## LaBiAl2O6 (P4/mmm)
DFT (PBE) results
ΔE_f: -2.6 eV atom⁻¹

## wurtzite ZnSe (P63mc), -1.5% biaxial strain in the (0001) plane
HSE06@PBE results
calculated E_g (direct): 2.418 eV
observed: unstrained ZnSe (wurtzite, P63mc): band gap 2.8 eV (0 K, direct)

## In2O3 (indium oxide) (R-3), +3.6% shear strain between [0001] and [11-20]
DFT (PBEsol) results
E_strain: 2.585 meV per atom
shearing stress (τ): 1.721 GPa

## RuIr (P4/mmm)
WC results
density of states within about 0.2 eV of the Fermi energy: 0.939 states/eV per atom
Fermi velocity averaged over the Fermi surface: 6.714 10⁵ m/s

## Si3Ge5 (P-43m)
CHGNet 0.3.0 (machine-learned potential) results
volume per atom: 23 Å³/atom

## Fe4Ni (R-3m)
DFT (PBE) results
ΔE_f: 0.0 eV atom⁻¹

## TaNbN2 (P-6m2)
DFT (PBEsol) results
volume per atom: 11 Å³/atom

## ScAlN2 (P-6m2), +3% shear strain between [1-100] and [0001]
MACE-MPA-0 (machine-learned potential) results
E_strain: 4.796 meV per atom
shearing stress (τ): 4.377 GPa

## TaMg (Pm-3m)
MACE-MPA-0 (machine-learned potential) results
remark: without LO-TO splitting
maximum zone-center phonon frequency (no LO-TO splitting): 287 1/cm

## Si8C7Ge (Pm), +2% biaxial strain in the (100) plane
PET-OMat-S (machine-learned potential) results
E_strain: 11.01 meV per atom
mean in-plane stress σ_∥ (positive = tensile): 7.402 GPa

## Be2Si (Fm-3m), -0.5% biaxial strain in the (001) plane
DFT (r2SCAN) results
density of states within about 0.2 eV of the Fermi energy: 0.121 states/eV per atom
E_strain: 0.255 meV per atom
mean in-plane stress σ_∥ (positive = tensile): -0.717 GPa

## HfNbO4 (R-3m)
DFT (r2SCAN) results
density of states within about 0.4 eV of the Fermi energy: 0.235 states/eV per atom

## Sr2TiSnO6 (I4/m), -1.6% uniaxial strain along [100]
rigid-ion Morse (force field) results
remark: doubtful: this method may have relaxed the cell to another structure than the given one
E_strain: 2.444 meV per atom
uniaxial tensile stress (negative in compression): -3.820 GPa

## YAlPAs (Pmm2), at 1 GPa
DFT (PBE) results
volume per atom: 27 Å³/atom

## LiCaSb (P4/nmm), +1% biaxial strain in the (001) plane
DFT (PBEsol) results
length of lattice vector a: 4.525 Å
lattice constant c: 7.213 Å
theoretical density: 3.796 g/cm³
average nearest-neighbor distance: 2.937 Å
d_min(Li–first shell): 2.828 Å
maximum first-shell bond length around lithium: 3.269 Å

## WMoSe3Te (P3m1), -0.75% uniaxial strain along [11-20]
DFT-LDA results
remark: doubtful
electron band mass: 0.52 m_0

## CoNi4Si10 (I4/mmm), -2% biaxial strain in the (001) plane
PET-OMat-S (machine-learned potential) results
volume per atom: 13 Å³/atom

## Sr2SBr2 (Ibam)
DFT (PBE) results
ΔE_f: -2.1 eV atom⁻¹

## BaSrZr2O6 (P4/mmm)
LDA (VWN) results
calculated bandgap energy: 3.2 eV

## Al4P2AsSb (Cm), +3% uniaxial strain along [010]
PBE+D3 results
hole effective mass m_h* harmonically averaged over directions: 0.241 m_0

## AuCd (Pnma)
DFT (PBEsol) results
remark: doubtful
volume per atom: 18 Å³/atom
observed: AuCd (Pm-3m): volume 18.30 Å³/atom (diffraction)

## CuIn2GeO6 (P-6m2)
DFT (PBEsol) results
density of states within about 0.2 eV of the Fermi energy: 0.122 states/eV per atom
spin polarization around the Fermi energy: 12.62 %
largest atomic spin magnetic moment: 0.603 μ_B

## GaAlO3 (Cm), +0.75% biaxial strain in the (100) plane
DFT (PBE) results
hole effective mass m_h* harmonically averaged over directions: 3.382 m_0

## Cr2SeTe (Pmn2_1), +2.4% uniaxial strain along [100]
DFT (PBEsol) results
maximum first-shell bond length around selenium: 2.609 Å
average transverse strain: -1.039 %

## HfSeO, 2D form, +0.5% biaxial strain in its plane
rVV10 results
remark: doubtful
CBM depth below vacuum: 2.7 eV

## half-Heusler ScPtSb
GW (G0W0 from PBE) results
calculated E_g (direct): 0.925 eV

## SnSi3 (Cmcm)
DFT (PBEsol) results
Hill-averaged shear modulus G_H: 46.95 GPa
VRH Young's modulus: 116.7 GPa
Poisson's ratio (Hill): 0.243
calculated Vickers hardness (empirical relation): 7.089 GPa
polycrystalline longitudinal sound velocity: 6.178 km s⁻¹

## HgCdSSe (P3m1)
WC results
volume per atom: 27 Å³/atom

## ZrSnSe4, 2D form, +2% uniaxial strain in its plane, at right angles to a shortest lattice vector, other dimensions held
DFT (r2SCAN) results
E_vac − E_F: 6.1 eV

## CsLiSnN2 (P-4m2), -0.5% biaxial strain in the (001) plane
PBEsol+D3(BJ) results
volume per atom: 19 Å³/atom

## WS2 (tungsten disulfide), 2D form, -2% biaxial strain in its plane
DFT (PBE) results
E_strain: 12.69 meV per atom
mean in-plane stress (σ_xx + σ_yy)/2 (negative in compression): -3.326 N/m

## Lu2ScZn9 (P-3m1)
SCAN results
density of states within about 0.4 eV of the Fermi energy: 0.624 states/eV per atom